DFT results

Calculations on CrO6W (P4mm) with PBE+U yield a volume of 14.1 Å³/atom.
With DFT (PBE), we obtain for cadmium metavanadate (Fm-3m) (under an applied pressure of 5 GPa) a volume of 11.4 Å³/atom. In the lab, CdV2O6 (C2/m) at ambient pressure shows a volume of 12.01 Å³/atom (diffraction).